First-principles data

crystal & symmetry & system & functional & remark & result & measured \\
\hline
(010) PtPdSi2 surface & P21/m & 7.1 Å thick & vdW-DF-cx & - & calculated band gap 0.0 eV & - \\
Rb4MoSe2S2 & Cmm2 & - & DFT-PBEsol & - & calculated band gap 0.2 eV & - \\
MgSnAs2 & R3m & Ge_{As} (next to 3 Mg and 1 Sn), 1 of 14 replaced & DFT-PBEsol & - & substitution energy E_sub 1.7 eV & - \\
C40 VSi2 & P6222 & - & DFT-PBEsol & - & V/N 12 A^3/atom & volume 12.82 Å³/atom (diffraction) \\
simple cubic Ge & Pm-3m & (001) surface, 13.5 Å film & DFT (LDA) & - & mean density of states in a window of roughly ±0.2 eV centred on EF 0.574 states/eV per atom & - \\
GeSb2Se2Te2 & R3m & - & DFT (LDA) & doubtful: it includes the strain energy of another functional's geometry & formation energy -0.1 eV per atom & - \\
(11-20) In3Ga2P2As3 surface & R3m & 8.2 Å thick & DFT-HSE06 & - & calculated band gap 1.8 eV & - \\
SnGeSi4 & P3m1 & Al_{Si} (next to 4 Si), 1 of 16 replaced & DFT-r2SCAN & - & calculated max. energy gap near EF 0.450 eV; calculated E_gap (HOMO-LUMO) 0.000 eV & - \\
YGaN2 & P3m1 & - & PET-OMAD-S (machine-learned potential) & - & V/N 15 A^3/atom & - \\
In2GaAs3 & Cm & - & DFT-HSE06 & - & calculated band gap 0.6 eV & - \\
HfSnMoS6 & - & Sb_{Sn} in a sheet, 1 of 4 replaced & DFT-r2SCAN & doubtful & work function 6.0 eV & - \\
In2GeSiO7 & Cm & V_{O}^{0} (site 3 of 5), pure-element reservoirs, 33-atom supercell & PBE+D3(BJ) & doubtful: it includes the strain energy of another functional's geometry & energy of formation 3.5 eV & - \\
Ba2FeNbO6 & P4/mmm & - & WC & not the ground state & mean density of states in a window of roughly ±0.4 eV centred on EF 0.227 states/eV per atom; spin polarisation in the vicinity of the Fermi level -36.72 %; maximum site-projected spin moment 3.298 μ_B & - \\
Ca2CdGe & Fmmm & - & PET-OMAD-S (machine-learned potential) & - & isotropic shear modulus μ (Hill approximation) 25.99 GPa; polycrystalline Young's modulus (Hill) 64.60 GPa; ν_VRH 0.243 & - \\
(010) Ta2O5 surface & Pmmn & 19.7 Å thick & optB86b-vdW & doubtful: it includes the strain energy of another functional's geometry & surface energy 0.9 J/m² & - \\
ferroelectric LiNbO3 & - & - & RPBE & - & calculated band gap 3.6 eV & band gap 4.19 eV (ultraviolet reflectivity) \\
(100) rutile HfO2 surface & P42/mnm & 12.0 Å thick & PBE0@PBE & - & calculated band gap 6.7 eV & bulk HfO2 (monoclinic, P21/c): band gap 5.8 eV \\
WMoO4 & P-6m2 & - & PET-OMat-S+D3(BJ) (machine-learned potential) & - & incompressibility 135 GPa & - \\
(010) MgZnO2 surface & C2/m & 7.5 Å thick & r2SCAN+D3(BJ) & - & surface energy 2.4 J/m² & - \\
La2Pd4AsP3 & Amm2 & - & SevenNet-0 (machine-learned potential) & - & formation energy -1.0 eV per atom & - \\
Ge3N4 & I-43d & - & DFT (LDA) & - & V/N 11 A^3/atom & - \\
CuAl2S4 & - & Ge_{Al} (4-fold site) in a sheet, 1 of 8 replaced & AM05 & doubtful & work function 6.6 eV & - \\
(100) tetragonal LaC2 surface & I4/mmm & 3.9 Å thick & r2SCAN+D3(BJ) & - & work function 2.9 eV & - \\
(11-20) AuGaTe2 surface & R3m & 6.7 Å thick & DFT-PBEsol & - & IP 4.8 eV & - \\
Ge7Si & P3m1 & In substituting for Si, 1 in 4 & DFT-PBEsol & - & calculated E_gap (HOMO-LUMO) 0.000 eV & - \\
HfTiTa2O8 & I4/mmm & - & DFT (LDA) & - & maximum site-projected spin moment 0.817 μ_B & - \\
(110) Rb3BrI2 surface & P4/mmm & 12.1 Å thick & DFT-PBEsol & - & IP 5.1 eV & - \\
NaLiNb2O6 & R3 & Ba_{Na}, 1 of 4 replaced & DFT-PBEsol & doubtful & substitution energy E_sub -1.0 eV & - \\
SnSSe & C2/m & - & PBEsol+D3(BJ) & doubtful: it includes the strain energy of another functional's geometry & formation energy -0.5 eV per atom & - \\
KLiBi2O6 & R3 & Bi_{i}^{0}, 30-atom simulation cell & DFT-PBE & - & calculated max. energy gap near EF 0.400 eV; calculated E_gap (HOMO-LUMO) 0.000 eV & - \\
(110) α-SnS surface & - & 7.6 Å thick & DFT-PBE & - & IP 5.2 eV & SnS (Pnma): ionisation energy 4.71 eV (single crystal, 300 K, XPS) \\
(11-20) SrLa surface & P-6m2 & 15.4 Å thick & optB88-vdW & doubtful: it includes the strain energy of another functional's geometry & surface energy 0.8 J/m² & - \\